Computed values

hexagonal ZrTiNb (#187) / optB88-vdW / density of states N(E) averaged over approximately EF ± 0.4 eV: 1.458 states/eV per atom
WMoSi4 (Cmmm), (010) surface, 11.7 Å film / PET-OMat-S (machine-learned potential) / surface formation energy: 2.19 J/m2
α-quartz SiO2 (P3121), (0001) surface, 5.5 Å film / GGA-PBEsol / ionization potential (IP): 8.45 eV [expt.: SiO2 (amorphous): ionisation energy = 9.4 eV]
1T-hafnium disulfide (#164), two-dimensional (2D) nanosheet, thickness 1 layer / DFT-LDA / electron affinity (EA): 5.43 eV
MoP (P-6m2), (11-20) surface, 11.3 Å film / GGA-PBEsol / vacuum work function: 4.65 eV
rhombohedral BiSbSe3 (#160), two-dimensional (2D) nanosheet, thickness of 2 layers / PBE+D3(BJ) / average nearest-neighbor distance ⟨dNN⟩: 2.860 Å / separation of the outermost nuclei along the surface normal: 16.43 Å / average interlayer spacing: 9.476 Å
fluorite-type Al2Cu, germanium substitutional on aluminum, x_Ge = 25% / WC / density of states N(E) averaged over approximately EF ± 0.4 eV: 0.268 states/eV per atom
CoP3 (Im-3) / LAK (remark: doubtful) / density of states N(E) averaged over approximately EF ± 0.4 eV: 0.021 states/eV per atom
Na2CoSnO4 (C2/m), neutral Co vacancy, 32-atom cell / GGA-PBE / average outward breathing displacement of the defect's nearest neighbours: 0.229 Å / maximum host-atom displacement Δr_max: 0.306 Å
α-lithium gallate / optB88-vdW (remark: doubtful: it includes the strain energy of another functional's geometry) / enthalpy of formation: -2.17 eV atom⁻¹
tetragonal Ga3AsP2 (#99) / PET-OMAD-S (machine-learned potential) / mean atomic volume: 17.7 Å3/atom
In4GaSb5 (I-4m2), (100) surface, 7.0 Å film / r²SCAN / average nearest-neighbor distance ⟨dNN⟩: 2.784 Å / distance between the top and bottom atomic planes of the slab: 5.184 Å / shortest interatomic distance d_min: 2.656 Å
(100)-oriented orthorhombic In3P2As surface (#44), slab thickness = 8.4 Å / GGA-PBEsol / electron affinity (EA): 4.00 eV
rhombohedral IrSeTe (#146), neutral selenium vacancy (site 2 of 2), 24-atom host supercell, chemical potentials taken from the elemental phases / PET-OMat-S (machine-learned potential) / defect formation enthalpy ΔHf: 1.27 eV
rocksalt indium nitride / GGA-PBEsol / density of states N(E) averaged over approximately EF ± 0.4 eV: 0.027 states/eV per atom
Pd2GeSi (Pmn21), (100) surface, 3.5 Å film / GGA-PBE / surface formation energy: 1.03 J/m2
AuCuIn2 (P-3m1) / GGA-PBEsol / lattice parameter a: 4.215 Å / c-axis length: 5.207 Å / calculated density: 10.16 g/cm^3 / average nearest-neighbor distance ⟨dNN⟩: 2.655 Å / avg. distance from In to its 6 NNs: 2.762 Å
monoclinic Zr6CN5 (#12) / GGA-PBE / enthalpy of formation: -1.63 eV atom⁻¹
cubic Li8Pt8ZnGa15 (#216) / SCAN / density of states N(E) averaged over approximately EF ± 0.4 eV: 0.227 states/eV per atom
monoclinic YCBr (#12), neutral carbon self-interstitial, 24-atom host supercell, chemical potentials taken from the elemental phases / PBE+D3(BJ) / defect formation enthalpy ΔHf: 1.99 eV
(001)-oriented beta-tin surface (#141), slab thickness = 4.0 Å / GGA-PBEsol / surface formation energy: 0.59 J/m2 [expt.: Sn (I41/amd): mean surface energy = 0.685 J/m² (solid-vapour, at the melting point)]
tetragonal BaHfZn2 (#123) / GGA-PBE / frequency of the lowest Γ-point optical mode (negative values denote imaginary frequencies): 62.99 cm-1
monoclinic Hf2TaNbRe2 (#12) / TPSS / density of states N(E) averaged over approximately EF ± 0.4 eV: 0.514 states/eV per atom
(10-10)-oriented wurtzite mercury telluride surface (#186), slab thickness = 16.0 Å / SevenNet-l3i5 (machine-learned potential) / surface formation energy: 0.07 J/m2
(10-11)-oriented rhombohedral SrAg4As2 surface (#166), slab thickness = 11.8 Å / GGA-PBE (remark: doubtful) / vacuum work function: 3.94 eV
rutile GeO2 (P42/mnm), (110) surface, 15.7 Å film / AM05 / electron affinity (EA): 6.34 eV
(11-20)-oriented rhombohedral Ga4AlP4As surface (#160), slab thickness = 7.8 Å / GGA-PBEsol / ionization potential (IP): 5.35 eV
monoclinic Al6SbP2As3 (#8) / GGA-PBEsol (remark: doubtful: it includes the strain energy of another functional's geometry) / enthalpy of formation: -0.42 eV atom⁻¹
trigonal Zn2PBr (#156), two-dimensional (2D) nanosheet, thickness 1 layer / PBE+D3(BJ) (remark: doubtful) / electron affinity (EA): 3.85 eV
KIn2Ga2 (I4/mmm) / GGA-PBEsol / density of states N(E) averaged over approximately EF ± 0.4 eV: 0.299 states/eV per atom
aluminum arsenide (AlAs) / GGA-PBEsol / mean atomic volume: 23.0 Å3/atom [expt.: volume = 22.67 Å³/atom (diffraction)]
tetragonal silicon diselenide (SiSe2) (#122), (110) surface, slab thickness = 6.0 Å / PBE0@PBE / electron affinity (EA): 3.69 eV